Computed values

Crystal	Case	lab value	Theory	Remark	Top optical phonon [cm-1]
cinnabar HgTe	(0001) biaxial strain, ε_∥ = +2%, ε_⊥ = 0	HgTe (zinc blende, F-43m): highest zone-centre phonon 116 cm⁻¹ (film, 1.5 K, resonant Raman scattering)	r2SCAN meta-GGA	without LO-TO splitting	181